DFT results

formula  symmetry  case  functional  remark  result  observed
CdS  #186  point defect I_S (site 2 of 4), 1 in 24  PBE  -  cell length a 4.224 angstrom; c-axis lattice parameter 27.61 angstrom; mean dopant–neighbour distance over the 4 closest atoms 3.027 angstrom; relative change in volume per atom 2.463 %  -
MgCd₅Te₆  #156  -  r2SCAN  -  cell length a 4.623 angstrom; c-axis lattice parameter 22.71 angstrom  -
MnP-type PdSi  -  -  PBE  -  cell length a 5.617 angstrom; unit cell dimension b 3.460 angstrom; c-axis lattice parameter 6.194 angstrom; D_calc 7.422 g/cm3; avg. NN distance rNN 2.457 angstrom; shortest interatomic distance d_min 2.457 angstrom  a = 5.599, b = 3.381, c = 6.133 Å (diffraction, on the paper's own axes), density = 7.76 g/cm³ (MnP type)
CaCdBiF  #129  -  r2SCAN  -  cell length a 4.384 angstrom; c-axis lattice parameter 9.475 angstrom  -
W₃MoSe₄Te₄  #156  point defect P_Se (site 3 of 4), 1 in 12  PBE+D3(BJ)  -  cell length a 3.390 angstrom; c-axis lattice parameter 26.20 angstrom; mean dopant–neighbour distance over the 3 closest atoms 2.428 angstrom; relative change in volume per atom -1.047 %  -
WMo2TaN4  P-6m2  -  r2SCAN  -  cell length a 2.869 angstrom; c-axis lattice parameter 11.49 angstrom  -
alpha-Ga  -  -  PBEsol  -  cell length a 4.498 angstrom; unit cell dimension b 7.646 angstrom; c-axis lattice parameter 4.511 angstrom; D_calc 5.970 g/cm3; avg. NN distance rNN 2.495 angstrom; shortest interatomic distance d_min 2.495 angstrom  a = 4.523, b = 7.661, c = 4.524 Å (diffraction, on the paper's own axes), density = 5.9037 g/cm³ (302.9 K, solid at the melting point)
CoSn₂  #140  -  PBEsol  -  cell length a 6.278 angstrom; c-axis lattice parameter 5.399 angstrom  a = 6.36, c = 5.45 Å (CuAl2 type, X-ray diffraction)
Ta6SnGe  Pm-3  -  PBEsol  -  cell length a 5.194 angstrom  -
YScInN3  P3m1  -  PBE  -  cell length a 3.354 angstrom; c-axis lattice parameter 8.038 angstrom; D_calc 6.166 g/cm3; avg. NN distance rNN 2.329 angstrom; shortest interatomic distance d_min 2.273 angstrom  -
Ga₃Al₂As₅  #8  point defect P_As (site 5 of 5), 1 in 15  PBEsol  -  cell length a 13.27 angstrom; unit cell dimension b 4.000 angstrom; c-axis lattice parameter 9.796 angstrom; mean dopant–neighbour distance over the 4 closest atoms 2.381 angstrom; relative change in volume per atom -0.790 %  -
HfTiO₄  #141  -  PBE  doubtful  cell length a 6.797 angstrom  -
WMo  #47  -  PBEsol  -  cell length a 3.142 angstrom; unit cell dimension b 4.447 angstrom; c-axis lattice parameter 8.897 angstrom; D_calc 14.95 g/cm3; avg. NN distance rNN 2.722 angstrom; shortest interatomic distance d_min 2.722 angstrom  -
TaSiC₂  #156  point defect In_Ta, 1 in 9  r2SCAN  -  cell length a 3.217 angstrom; c-axis lattice parameter 5.535 angstrom; mean dopant–neighbour distance over the 4 closest atoms 2.220 angstrom; relative change in volume per atom 0.663 %  -
Hf₃SnO₈  #71  -  r2SCAN  -  cell length a 6.414 angstrom; unit cell dimension b 6.782 angstrom; c-axis lattice parameter 6.818 angstrom  -
Ga₆N₅P  #8  -  r2SCAN  -  cell length a 17.17 angstrom; unit cell dimension b 3.287 angstrom; c-axis lattice parameter 5.374 angstrom  -
normal spinel NiAl₂O₄  -  -  PBEsol  -  cell length a 8.075 angstrom; D_calc 4.456 g/cm3; avg. NN distance rNN 1.918 angstrom; average distance from Ni to its 4 nearest neighbors 1.940 angstrom  a = 8.048 Å (spinel), density = 4.52 g/cm³ (spinel, X-ray density)
MgZn4O5  R-3m  -  r2SCAN  -  cell length a 3.015 angstrom; c-axis lattice parameter 36.88 angstrom  -
Ga₄AlP₅  #160  -  PBEsol  -  cell length a 3.850 angstrom; c-axis lattice parameter 47.13 angstrom  -
CdAl4  R-3m  -  PBEsol  -  cell length a 2.879 angstrom; c-axis lattice parameter 36.32 angstrom  -
zincblende SiC  -  -  r2SCAN  -  cell length a 4.355 angstrom; D_calc 3.224 g/cm3; avg. NN distance rNN 1.886 angstrom; shortest distance between non-H atoms 1.886 angstrom  a = 4.36 Å (3C, 300 K), density = 3.2 g/cm³ (3C, 300 K)
SnC₃O₈  #5  point defect Ge_C (site 2 of 2), 1 in 6  PBEsol  -  cell length a 6.135 angstrom; unit cell dimension b 6.186 angstrom; c-axis lattice parameter 6.574 angstrom; mean dopant–neighbour distance over the 4 closest atoms 1.753 angstrom; relative change in volume per atom 10.17 %  -
FePtNi6  Fm-3m  -  PBEsol  -  cell length a 7.104 angstrom  -
MnFeNi2  Pmmm  -  PBE  -  cell length a 2.620 angstrom; unit cell dimension b 3.443 angstrom; c-axis lattice parameter 5.245 angstrom; D_calc 8.009 g/cm3; avg. NN distance rNN 2.523 angstrom; shortest interatomic distance d_min 2.517 angstrom  -